Computed values

crystal	space group	system	functional	shear sound speed (polycrystalline) [km s⁻¹]	elastic-constant Debye temperature T_D [K]	observed
ordered YAs0.5Sb0.5	P-3m1, trigonal	-	PET-MAD-S 1.6 (machine-learned potential)	2.858	311.2	-
FrAg2CuSe2	C2/m, monoclinic	-	DFT-r2SCAN	1.155	118.9	-
YSbS	P4/nmm, tetragonal	-	DFT-PBEsol	2.823	328.2	-
VCu2	Immm, orthorhombic	-	DFT-PBEsol	2.446	360.8	-
Ag2ZnSnS2Te2	Ama2, orthorhombic	-	MACE-MPA-0 (machine-learned potential)	1.208	133.7	-
ordered Ga0.2Al0.8P0.8As0.2	I-4, tetragonal	-	DFT-PBEsol	3.902	469.6	-
Mg2SiSe4	P-3m1, trigonal	-	DFT-PBEsol	2.290	267.6	-
ZnMnF6	P312	-	DFT-PBEsol	2.827	419.4	-
NbSe2	Pa-3	-	r²SCAN+D3(BJ)	2.320	279.8	NbSe2 (P63/mmc): Debye temperature = 210 K
Cs2YbBrCl3	Cmmm, orthorhombic	-	MACE-MPA-0 (machine-learned potential)	1.568	154.1	-
WTiCrC3	P-6m2, hexagonal	P-6m2 order with 14% unlike pairs	PET-OMat-S (machine-learned potential)	4.580	706.3	-
C3Si3N8	P-6, hexagonal	-	DFT-PBEsol	6.944	1140	-
Mn3Pb	P63/mmc, hexagonal	at 2 GPa	DFT-PBEsol	2.353	326.5	-
GaN	P42/mnm, tetragonal	-	DFT-r2SCAN	3.909	567.9	GaN (P63mc): transverse speed of sound = 4.44 km/s (from the single-crystal elastic constants), Debye temperature = 600 K (298 K)
URuSn5	P4/mmm, tetragonal	-	DFT-PBEsol	2.152	253.3	-
Li2S	P63/mmc	-	PBEsol+D3(BJ)	3.993	538.0	-
ordered Hg0.5Mg0.25Zn0.25Se	Ama2, orthorhombic	-	PET-MAD-S 1.6 (machine-learned potential)	1.669	186.1	-
Co3AuAl4	P3m1, trigonal	-	rVV10	2.279	315.9	-
TiV3Mn4	C2/m	-	PET-OMat-S (machine-learned potential)	3.658	528.7	-
CaLaCo4As4	P4/mmm	-	DFT-PBEsol	2.621	344.1	-
ScAgSn2Se4	P-1, triclinic	P-1 order	PET-OMat-S (machine-learned potential)	1.594	181.4	-
Cd3HgSeS3	Ima2	-	MACE-MPA-0 (machine-learned potential)	1.604	178.4	-
CsAlSe2	C2/c	on the lattice of CsGaSe2	DFT-r2SCAN	1.422	144.2	-
La2AsBi	Imma, orthorhombic	-	PET-OMAD-S (machine-learned potential)	1.418	149.4	-
Sr3PbH2	Cmcm	-	DFT-HSE06	2.020	220.2	-
MnN	I4/mmm, tetragonal	-	DFT-r2SCAN	4.566	718.5	-
ZrTaV4	Cm	-	PET-OMAD-S (machine-learned potential)	1.612	219.9	-
Rh6SnPb	C2/m, monoclinic	C2/m order	PET-OMAD-S (machine-learned potential)	2.599	350.7	-
AgInTeSe	P1, triclinic	P1 order with 58% unlike pairs	MACE-MPA-0 (machine-learned potential)	1.465	154.5	-
Li2ZnBr2I2	P1, triclinic	-	DFT-PBEsol	1.239	132.6	-
Ag2CoSnS4	I-4, tetragonal	-	DFT-PBEsol	1.919	232.1	-
MgIn2SnAs4	Aem2	-	PET-MAD-S 1.6 (machine-learned potential)	2.153	235.7	-